Simulation summary

| Compound | Symmetry | Case | Theory | Remark | Result | observed |
|---|---|---|---|---|---|---|
| trigonal GeTa2C2Sn | P3m1 | - | LDA | - | lattice constant a 3.359 Å; lattice constant c 10.05 Å; density 9.759 g/cm³; mean distance to the nearest neighbour 2.153 Å; shortest distance from C to its first shell of neighbours 2.018 Å; longest distance from C to its first shell of neighbours 2.117 Å | - |
| tetragonal SnCdS2 | P4/mmm | cell parameters taken from SnGeS2 | LDA | - | theoretical band gap 0.00 eV | - |
| tetragonal SiGe | I-4m2 | - | GGA-PBEsol | - | formation energy 0.23 eV per atom | - |
| Al3P2As | P3m1 | - | GGA-PBEsol | - | elastic constant C13 43.72 GPa; elastic constant C33 157.7 GPa; elastic constant C44 38.37 GPa; Poisson's ratio (Hill average) 0.274; Vickers hardness (empirical estimate) 6.585 GPa; longitudinal speed of sound in a polycrystal 7.023 km/s | - |
| trigonal InSbNP | P3m1 | (0001) in-plane biaxial strain of -1% | PBE+D3(BJ) | - | lattice constant a 3.587 Å; lattice constant c 7.960 Å; density 5.271 g/cm³; mean distance to the nearest neighbour 2.325 Å; shortest distance from P to its first shell of neighbours 2.554 Å; longest distance from P to its first shell of neighbours 2.554 Å | - |
| tetragonal CaMnSi | P4/nmm | - | revPBE | - | density of states within about 0.2 eV of the Fermi level 0.684 states/eV per atom; spin polarisation near the Fermi level -34.03 %; largest spin moment on one atom 2.480 μB | ordered moment 2.84 μB (powder, for Mn, neutron diffraction) |
| rhombohedral NiS | R-3m | - | GGA-PBE | - | density of states within about 0.4 eV of the Fermi level 0.674 states/eV per atom; largest spin moment on one atom 0.358 μB | NiS (B8 (NiAs type), P63/mmc): ordered moment 1.5 μB (for Ni, at 0 K) |
| monoclinic Ba2SrTi3O9 | Pm | (001) in-plane biaxial strain of -1.2% | WC | - | electron effective mass 0.57 electron masses | - |
| Ge2STe | R-3m | - | GGA-PBEsol | doubtful: the gap is so narrow that the bands may be crossed or inverted | theoretical smallest direct gap 0.025 eV | - |
| tetragonal Ba2BiNbO6 | P4/mmm | cell parameters taken from Pb2BiNbO6 | GGA-PBEsol | - | density of states within about 0.2 eV of the Fermi level 0.137 states/eV per atom | - |
| TiFe3Co2 | Cmmm | -3% biaxial strain in the (010) plane | GGA-PBE | doubtful | longest distance from Co to its first shell of neighbours 2.862 Å; strain normal to the (010) plane 2.315 % | - |
| monoclinic CaSnF4 | P2_1 | - | GGA-PBE | doubtful | mean distance to the nearest neighbour 2.249 Å | - |
| trigonal Sn2Re2S7Se | P3m1 | - | LDA | doubtful: it includes the strain energy of another functional's geometry | formation energy -0.26 eV per atom | - |
| beta-MoSi2 | P6_222 | - | WC | doubtful: the gap is so narrow that the bands may be crossed or inverted | theoretical band gap 0.03 eV | - |
| rhombohedral MgZn4S5 | R3m | - | optB88-vdW | - | theoretical band gap 2.43 eV | - |
| Mg3Pb3S4Se2 | Cm | - | WC | - | theoretical band gap 1.02 eV | - |
| tetragonal FeCo2Pt2 | I4/mmm | - | EAM (force field) | doubtful: it relaxed to a cell whose proportions differ from the given one's by over 8% | volume 12.3 Å³ per atom | - |
| rhombohedral Ge7S3Se4 | R3m | R3m chemical order, 14% hetero-pairs | GGA-PBE | - | formation energy -0.26 eV per atom | - |
| trigonal GeO2 | P3_121 | at 6 GPa | rigid-ion Morse (force field) | - | volume 13.2 Å³ per atom | GeO2 (P42/mnm) at ambient pressure: volume 9.23 Å³/atom (diffraction) |
| L12 Ni3Fe | - | (110) in-plane biaxial strain of +0.8% | GGA-PBEsol | - | magnetic moment 1.17 μB per atom | unstrained Ni3Fe (Cu3Au type, Pm-3m): saturation moment per atom 1.2 μB (ordered, approximate) |
| hexagonal ZrSiC2 | P-6m2 | - | rev-vdW-DF2 | - | density 4.447 g/cm³; mean distance to the nearest neighbour 2.027 Å; lattice constant a 3.511 Å; lattice constant c 5.013 Å; mean distance from the Zr site to its 3 nearest neighbours 2.027 Å | - |
| monoclinic FeCoB2 | P2_1/m | +1.5% [001] uniaxial strain | GGA-PBEsol | - | lattice constant a 3.917 Å; lattice constant b 2.986 Å; lattice constant c 5.284 Å; density 7.331 g/cm³; mean distance to the nearest neighbour 1.951 Å; shortest distance from Co to its first shell of neighbours 2.100 Å | - |
| tetragonal VCd2Ge | P4/mmm | - | SevenNet-l3i5 (machine-learned potential) | - | bulk modulus 67 GPa | - |
| K3AgCr2O8 | P-3m1 | +2.25% shear strain between [0001] and [1-100] | GGA-PBE | doubtful: the cell may not be fully relaxed | theoretical smallest direct gap 2.258 eV | - |
| orthorhombic Ga2AlN3 | Imm2 | - | GGA-PBEsol | - | theoretical smallest direct gap 2.438 eV | Ga2AlN3 (alloy, P63mc): band gap 4.09 eV (film, photoluminescence peak) |
| hexagonal TiGe | P6_3/mmc | - | GGA-PBE | without LO-TO splitting | highest zone-center phonon 314 cm⁻¹ | - |
| rhombohedral Ga7AlP2As6 | R3 | (0001) in-plane biaxial strain of -1.2% | GGA-PBEsol | - | strain normal to the (0001) plane 0.704 % | - |
| trigonal MoSbS3 | P3m1 | - | rev-vdW-DF2 | - | volume 21.0 Å³ per atom | - |
| HfO2 | P42/nmc | - | HSEsol | - | theoretical band gap 6.21 eV | HfO2 (phase not stated): band gap 5.68 eV (approximate value) |
| tetragonal MgTiOs2C4 | P4mm | - | PET-OMat-S (machine-learned potential) | - | lowest optical phonon at the zone centre (negative if imaginary) -92.09 cm⁻¹ | - |
| tetragonal PbTiO2Se | P4mm | - | AM05 | - | volume 17.7 Å³ per atom | - |
| rhombohedral KNbSe3 | R3m | at 1.5 GPa | r²SCAN | - | volume 26.7 Å³ per atom | - |